Simulation summary

| crystal | symmetry | case | method | workfunction [eV] | experiment |
|---|---|---|---|---|---|
| FeCoO4 | - | sheet | DFT-LDA | 7.70 | - |
| B20 NiSi | - | (001) surface plane, film thickness 6.7 Å | GGA-PBEsol | 4.67 | NiSi (Pnma): work function = 4.82 eV |
| rhombohedral La$_{2}$TeI$_{2}$ | R-3m | two-dimensional (2D) nanosheet, thickness of 2 layers | r2SCAN+D3(BJ) | 3.76 | - |
| Ti$_{2}$Zn | - | slab model of the (001) surface, approx. thickness 11 Å, Hf instead of the outermost Ti | r2SCAN meta-GGA | 4.35 | - |
| hexagonal CoAl | P-6m2 | (11-20) surface plane, film thickness 5.4 Å | DFT-LDA | 4.17 | - |
| hexagonal Re$_{3}$N | P-6m2 | (11-20) surface plane, film thickness 4.2 Å | rev-vdW-DF2 | 4.84 | - |
| MnSiSb2 | P3m1 | (11-20) surface, 8.1 Å film | DFT-LDA | 4.84 | - |
| rock-salt ZrN | Fm-3m | (001) surface plane, film thickness 11.5 Å | optB88-vdW | 2.69 | ZrN (Fm-3m): work function = 3.9 eV |
| rhombohedral TiNbRu$_{4}$Al$_{2}$ | R-3m | (11-20) surface plane, film thickness 10.7 Å | r2SCAN meta-GGA | 4.57 | - |
| 1T-TiTe2 | P-3m1 | sheet, 1 layer | PBE+D3(BJ) | 4.77 | TiTe2 (1T-CdI2 type, P-3m1): work function = 5.5 eV ((001) face, very-low-energy electron diffraction) |
| cubic Co | Fm-3m | (111) surface plane, film thickness 4.0 Å | PW91 | 5.08 | Co (fcc, Fm-3m): work function = 5 eV |
| orthorhombic HfVN$_{2}$ | Pmmn | (001) surface plane, film thickness 15.3 Å | r2SCAN meta-GGA | 3.77 | - |